First-principles data

KBe2BO3F2 in R32, no. 155 by DFT (PBEsol) -> calculated smallest direct gap 6.175 eV; vs experiment: optical gap = 8.43 eV (UV absorption edge)
Mg7Se5Te2 in R3m, +2% uniaxial strain along [11-20] by r2SCAN meta-GGA -> calculated band gap 2.1 eV